DFT results

PBEsol predicts that Pt4 Sc5 Sn1 (P4/mmm, tetragonal) (uniaxial strain ε = +2.4% along [100]) (remark: doubtful: the k-mesh, or the interpolation on it, may be too coarse) has a mean atomic volume of 18 A^3/atom.
B3LYP gives cubic BaTiO3 (Pm-3m) (at 8 GPa) a theoretical lowest direct bandgap of 3.686 eV. Experiment gives BaTiO3 (Pm-3m) at ambient pressure a band gap of 3.41 eV (thermal gap from high-temperature equilibrium conductivity (above 600 C), conductivity minimum vs PO2).
LDA predicts that Al3 La1 Pd2 Rh1 Y2 (Amm2, orthorhombic) has a formation energy from the elements of -0.9 eV atom⁻¹.
SevenNet-l3i5 (machine-learned potential) gives Pb2 Te3 (P1, triclinic) a bulk elastic modulus of 18 GPa.
GW (G0W0 from r2SCAN) predicts that CSe2 (Cmce) has a theoretical band-gap energy of 4.7 eV.
r2SCAN gives Ag1 Au1 O2 (Cmcm, orthorhombic) a DOS within ~0.2 eV of EF of 0.080 states/eV per atom.
mTASK gives zircon GdVO4 a maximum local spin moment of 6.776 μ_B.
LAK gives Mn1 O4 Zr1 (P21/c, monoclinic) (at p = 6 GPa) a magnetic moment per atom of 0.0 μ_B/atom.
HSE06 predicts that Ag4 As2 Cd1 (R-3m, rhombohedral) has a DOS within ~0.2 eV of EF of 0.087 states/eV per atom.
PBEsol+D3(BJ) gives GaAl4PAs4 (Imm2) a directional harmonic mean hole mass ⟨1/mh*⟩⁻¹ of 0.229 m₀.
PBEsol predicts that YHf2Co3 (P4/mmm) (remark: doubtful) has a DOS within ~0.2 eV of EF of 0.817 states/eV per atom, a maximum local spin moment of 0.682 μ_B, a MAE per atom (> 0 for easy axis) of -0.033 meV atom⁻¹ and an orbital contribution to the magnetic moment of the most magnetic element of 0.039 μ_B.
WC gives hcp Hf a DOS within ~0.2 eV of EF of 0.825 states/eV per atom and an avg. Fermi velocity vF of 3.509 10⁵ m/s.
r2SCAN+D3(BJ) gives Hf1 Se8 Ta1 Zr2 (P2/m, monoclinic) (uniaxial strain ε = +1.6% along [100]) a lattice parameter along the a axis of 6.509 Å, a lattice parameter b of 3.679 Å, a length of lattice vector c of 12.36 Å, a crystallographic density Dx of 6.587 g cm⁻³, an avg. NN distance rNN of 2.645 Å and a shortest bond length from Se to its first coordination sphere of 2.616 Å.
WC gives C3 P1 Zr4 (R-3m, rhombohedral) (remark: doubtful: it includes the strain energy of another functional's geometry) a formation energy from the elements of -1.1 eV atom⁻¹.
PET-OMat-S (machine-learned potential) predicts that Al4 Co1 Cu2 (C2/m, monoclinic) has a formation energy from the elements of -0.1 eV atom⁻¹.
r2SCAN+rVV10 predicts that Fe1 Hf1 Li1 O6 Zr1 (R3, rhombohedral) has a magnetic moment per atom of 0.5 μ_B/atom.
PBEsol predicts that Cs1 Se2 Sm1 (R-3m, rhombohedral) (remark: without LO-TO splitting) has a highest-frequency Γ mode without LO–TO splitting of 155 cm⁻¹.
LDA predicts that As3 Be4 Rb1 (P4/mmm, tetragonal) has a mean atomic volume of 17 A^3/atom.
HISS gives Bi1 Cu1 Fe1 (P4/nmm, tetragonal) (uniaxial strain ε = +0.8% along [001]) a theoretical band-gap energy of 0.0 eV.
r2SCAN gives AgNi8In3 (R3m) (at 10 GPa) a mean atomic volume of 13 A^3/atom.
PBEsol gives Ir1 Sn1 (Cmcm, orthorhombic) a mean atomic volume of 19 A^3/atom. Experiment gives Ir1 Sn1 (P63/mmc) a volume of 19.05 Å³/atom (diffraction).
AK13 gives C32H22CuN8O4S4 (P1) (at 4 GPa) a magnetic moment per atom of 0.0 μ_B/atom.
PBEsol gives Pb3 S1 Se4 Sn2 (R3m, rhombohedral) (under biaxial strain of -4.5% in the (0001) plane, other dimensions fixed) an energy relative to the unstrained structure of 46.34 meV atom⁻¹ and a ⟨σ∥⟩ (tension positive) of -6.655 GPa.
PET-MAD-S 1.6 (machine-learned potential) predicts that B4 Co1 Fe2 La2 Pt1 (C222, orthorhombic) (uniaxial strain ε = -0.75% along [001]) has an energy relative to the unstrained structure of 0.531 meV atom⁻¹ and a uniaxial stress σ (positive in tension) of -1.649 GPa.